First-principles data

monoclinic Cs2PtHfTe4 [P2/m, No. 10] by r2SCAN -> B0 23 GPa
monoclinic GdBi17Sb6Se36 [Pm, No. 6] by r2SCAN+rVV10 -> B0 31 GPa
triclinic Li10Mg9Ta4O24 [P1, No. 1] by r2SCAN -> B0 128 GPa
tetragonal Ti7Ta5Pd16 [P4mm, No. 99] by r2SCAN -> B0 188 GPa
orthorhombic Ti3Cr2Si3 [Cmcm, No. 63] by r2SCAN -> B0 132 GPa
cubic V2WRu [Fm-3m, No. 225] by PBEsol -> B0 273 GPa
monoclinic GeIrSe [P21/c, No. 14] by r2SCAN -> B0 148 GPa
trigonal ZnTaAsO6 [P312, No. 149] by r2SCAN -> B0 153 GPa
cubic Hf3Te2O12 [Ia-3d, No. 230] by r2SCAN -> B0 168 GPa
hexagonal Ni2SbTe [P-6m2, No. 187] by PBEsol -> B0 123 GPa
monoclinic Ti2GaAl4Ge [C2/m, No. 12] by r2SCAN -> B0 117 GPa
tetragonal copper(I) perrhenate (CuReO4) [I-4, No. 82] by r2SCAN+U+rVV10 -> B0 14 GPa [experiment: CuReO4 (I41cd): bulk modulus 26 GPa (295 K, synchrotron X-ray diffraction in a diamond anvil cell with helium)]
tetragonal HfTa2C3 [P4/nmm, No. 129] by r2SCAN -> B0 305 GPa
Tb2C2Te [C2/c] by r2SCAN -> B0 80 GPa
CaBi6O4(PO4)4 [P-1] by r2SCAN -> B0 69 GPa
rhombohedral Lu3Bi(BO3)4 [R3, No. 146] by r2SCAN -> B0 98 GPa
cubic Y6Zr21C26 [Fm-3m, No. 225] by PBEsol -> B0 202 GPa
orthorhombic Mn5Pd2 [Immm, No. 71] by r2SCAN -> B0 107 GPa
orthorhombic Ba3SrSn2RuO10 [Cmmm, No. 65] by r2SCAN -> B0 142 GPa
Sr7Cu24PdO32 [Cmm2] by r2SCAN+U -> B0 94 GPa
cubic Hf3N4 [I-43d] by PBEsol -> B0 252 GPa [experiment: bulk modulus 250 GPa (cubic Th3P4 type, approximate, preliminary, pressure derivative fixed at 4)]
trigonal LiB26N26 [P-3, No. 147] by r2SCAN+D4 -> B0 148 GPa
Ba5Ru2O9I2 [R-3m] by r2SCAN+rVV10 -> B0 37 GPa
cubic radium oxide (RaO) [F-43m, No. 216] by r2SCAN+rVV10 -> B0 49 GPa
orthorhombic AlZr3Ge2Te3 [Pmm2, No. 25] by r2SCAN+rVV10 -> B0 94 GPa
Li4Mg3Zn9In4S20 [P1] by r2SCAN+rVV10 -> B0 60 GPa
NiTiF8 [C2/c] by r2SCAN+rVV10 -> B0 35 GPa
orthorhombic BaMg2Pt [Cmcm, No. 63] by r2SCAN+rVV10 -> B0 39 GPa
monoclinic NaZnIn2(PO4)3 [C2/c, No. 15] by r2SCAN -> B0 91 GPa
In4Ga3O9(AsO4) [R-3] by r2SCAN -> B0 108 GPa
cubic HoGaO3 [Ia-3, No. 206] by r2SCAN -> B0 169 GPa
Bi4Se2S [R-3m] by r2SCAN+D4 -> B0 34 GPa